With r2SCAN, we obtain for MoTiSi (space group P-62m, no. 189) (lattice parameters set to TiCoSi values) an average DOS within approximately ±0.2 eV of the Fermi level of 0.803 states/eV per atom.

With PBEsol, we obtain for Mn2CoPtNi4 (space group Pmm2) a lattice parameter a of 3.551 Å, a lattice parameter b of 3.560 Å, a c-axis length of 7.173 Å, a calculated density of 10.96 g/cm^3 and an average nearest-neighbor distance ⟨d<sub>NN</sub>⟩ of 2.483 Å.

With PBE, we obtain for Mn<sub>2</sub>CdTe<sub>3</sub> (space group P3m1, no. 156) (uniaxially strained by +2% along [0001]) a volume of 25.7 Å³/atom.

With PBE, we obtain for CoIrNi (space group P3m1, no. 156) (remark: doubtful: it includes the strain energy of another functional's geometry) an enthalpy of formation of 0.09 eV/atom.

With SevenNet-l3i5+D3(BJ) (machine-learned potential), we obtain for hafnium disulfide (HfS<sub>2</sub>) (space group Pa-3, no. 205) a Debye temperature (elastic) of 289.0 K.

With PBE, we obtain for a sheet of germanium selenide (GeSe) (+1.5% equibiaxial in-plane strain) a calculated band gap of 0.51 eV.

With PBE+rVV10L, we obtain for aluminum nitride (AlN) (space group P6<sub>3</sub>/mmc, no. 194) a volume of 15.7 Å³/atom. In the lab, AlN (P63mc) shows a volume of 10.43 Å³/atom (diffraction).

With PBE, we obtain for GaLu3O6 (space group Cm) (remark: doubtful) a directionally averaged hole effective mass (harmonic mean) of 1.153 m_0.

Calculations on GaAlInAs<sub>3</sub> (space group Cm, no. 8) with r2SCAN+D3(BJ) yield an effective mass of electrons of 0.06 m_0.

Calculations on KAs2 (space group Fd-3m) with WC yield a volume of 23.4 Å³/atom.

With SevenNet-0 (machine-learned potential), we obtain for cubic lead titanate an enthalpy of formation of -2.32 eV/atom. As measured, PbTiO3 (macedonite, P4mm) has a formation enthalpy of -1198.7 kJ/mol (298.15 K).

Calculations on Al<sub>2</sub>GaPAs<sub>2</sub> (space group P3m1, no. 156) with optB88-vdW yield an enthalpy of formation of -0.54 eV/atom.

Calculations on PtHfS<sub>4</sub> (space group P2/m, no. 10) (uniaxially strained by -4.5% along [001]) with HSE06@PBE yield a calculated min. direct gap of 1.595 eV.

With r2SCAN, we obtain for PtCo<sub>3</sub>Fe<sub>4</sub> (space group Cmmm, no. 65) a magnetic moment per atom of 2.29 μB/atom.

Calculations on rubidium aluminate (RbAlO<sub>2</sub>) (space group Fd-3m, no. 227) (+3% biaxial strain parallel to (110)) with PET-OMAD-S (machine-learned potential) yield an energy relative to the unstrained structure of 16.43 meV per atom and a direction-averaged in-plane stress σ<sub>ip</sub> (positive for tension) of 5.170 GPa.

With PBEsol+D3(BJ), we obtain for magnesium bromide (MgBr<sub>2</sub>) (space group P6<sub>3</sub>/mmc, no. 194) a volume of 29.9 Å³/atom.